According to SCAN+rVV10, a Cs_K center in K2P2O5F2 (C2/c) (substituted fraction x = 1/8) has a calculated widest DOS gap near the Fermi level EF of 5.567 eV and a calculated energy gap between occupied and unoccupied states of 5.567 eV. According to r²SCAN+rVV10, a two-dimensional crystal of SnMgGe2O6 (R3) (3-layer-thick film) has an average distance from each atom to its closest neighbor of 1.915 Å, a thickness excluding van der Waals radii of 16.61 Å and a mean interlayer spacing ⟨d⟩ of 6.526 Å. According to HSE06, ZrCd2O4 (P4322) has a strong-absorption edge at α = 10 × 10⁴ cm⁻¹ of 4.444 eV, a spectral reflectance at 589 nm of 11.43 %, a refractive index n (λ = 589 nm) of 2.022, an Im(ñ) at 589 nm of 0.000, a refractive index n (λ = 193 nm) of 2.415 and an Im(ñ) at 193 nm of 0.751. At the PBEsol level, a slab cut parallel to the (110) plane of Rh8W (~11 Å thick ({100} of the parent cubic lattice), outermost Rh replaced by Co) shows an average distance from each atom to its closest neighbor of 2.537 Å, a thickness excluding van der Waals radii of 9.066 Å and a substituent–host nearest-neighbor distance in the film of 2.474 Å. At the vdW-DF2 level, a slab cut parallel to the (0001) plane of Co4Fe (slab thickness ca. 8 Å, Miller indices {111} referred to the underlying cubic lattice) shows a work function Φ of 4.81 eV. According to TM, the (100) surface of BaFeP (P4/nmm) (5.7 Å film) has a work function Φ of 2.67 eV. At the r2SCAN level, a neutral V_C center (site 1 of 7) in Ta4Hf3C7 (P1) (supercell size: 42 atoms) shows a mean outward relaxation of the nearest neighbours around the defect of 0.110 Å and a largest atomic shift in the host crystal of 0.147 Å. According to HISS+SOC, a (0 1 0)-oriented surface of bismuth niobate (C2/c) (5.6 Å slab) has a calculated E_gap of 4.28 eV. When BiNbO4 (Pnna) is measured, the optical gap is 3.08 eV (at an unstated temperature, by diffuse reflectance, on a polycrystal). At the r²SCAN+rVV10 level, a neutral Co-on-Al antisite in Zr2Co2Al (P4/mbm) (30-atom cell) shows a density of electronic states g(E) within roughly 0.4 eV on either side of the Fermi level of 0.721 states/eV per atom, a spin polarization near EF of -10.65 %, a cell spin magnetic moment of 9.456 μB and a maximum spin magnetic moment on a single atom of 1.627 μB. At the LDA level, LaH2I (P-3m1) shows an electron effective mass of 0.87 mₑ. According to TPSS, Rh3Te8 (R-3) has a density of electronic states g(E) within roughly 0.4 eV on either side of the Fermi level of 0.349 states/eV per atom. At the r2SCAN level, PtMo12Ge3 (Pmmm) shows a length of lattice vector a of 4.945 Å, a lattice parameter b of 4.953 Å and a lattice parameter c of 9.898 Å. According to HSEsol, a neutral V_O center (site 5 of 8) in Ti3SiO8 (Cm) (supercell size: 36 atoms) has a calculated widest DOS gap near the Fermi level EF of 2.467 eV and a calculated energy gap between occupied and unoccupied states of 1.919 eV. According to r²SCAN+rVV10, a Hf_Co center in Pt3Co (Pm-3m) (substituted fraction x = 1/8) has a density of electronic states g(E) within roughly 0.4 eV on either side of the Fermi level of 0.769 states/eV per atom, a spin polarization near EF of -12.02 %, a cell spin magnetic moment of 20.62 μB and a maximum spin magnetic moment on a single atom of 2.318 μB. At the OFR2 level, LiIrPb2O6 (R3) shows a density of electronic states g(E) within roughly 0.4 eV on either side of the Fermi level of 0.375 states/eV per atom. According to r2SCAN, a sheet of WTe2 (P-6m2) (1 layer) has a calculated E_gap of 1.17 eV. Experiment gives WTe2 (1T', 6-layer polytype) a band gap of 0.06 eV (quantum spin Hall monolayer on bilayer graphene/6H-SiC, ARPES). At the PET-MAD-S 1.6 (machine-learned potential) level, a neutral Au_Ru center in Au2RuZr (P4/mmm) (pure-element reservoirs, 32-atom supercell) shows a formation energy E_f of 0.19 eV. According to MACE-MPA-0 (machine-learned potential), a neutral Mo vacancy in MoCoGe4 (Pmc21) (24-atom cell, from the pure elements) has a formation energy E_f of 1.14 eV. According to PBEsol, a (10-11)-oriented surface of Ce2SeF4 (R-3m) (10.5 Å slab) has a maximum spin magnetic moment on a single atom of 0.970 μB. According to HSEsol, Mg7AgSi4 (Cm) (far pair) has a density of electronic states g(E) within roughly 0.4 eV on either side of the Fermi level of 0.216 states/eV per atom. At the HSE06 level, Ge substituting for Sb (5-fold site) in a sheet of InSb2S4F (1 in 8) shows a length of lattice vector a of 3.834 Å, a lattice parameter b of 16.82 Å, a thickness excluding van der Waals radii of 4.845 Å, an average bond length at the dopant site (5 nearest neighbors) of 2.591 Å and a per-atom area change ΔA/A0 of 0.530 %. According to LDA, a (11-20)-oriented surface of AgLiC2 (P-6m2) (9.4 Å slab) has an E_vac − E_CBM of 4.73 eV. At the r2SCAN level, a neutral Pt vacancy in TiPt (P4/mmm) (32-atom cell) shows a density of electronic states g(E) within roughly 0.4 eV on either side of the Fermi level of 0.988 states/eV per atom. According to PBEsol, TlSbTeO6 (P312) has a C13 of 24.55 GPa, a C33 of 46.56 GPa, a C44 of 13.39 GPa, a VRH Poisson's ratio of 0.309, a longitudinal sound velocity vl (polycrystalline) of 3.862 km/s and a S-wave velocity of the polycrystalline material of 2.029 km/s.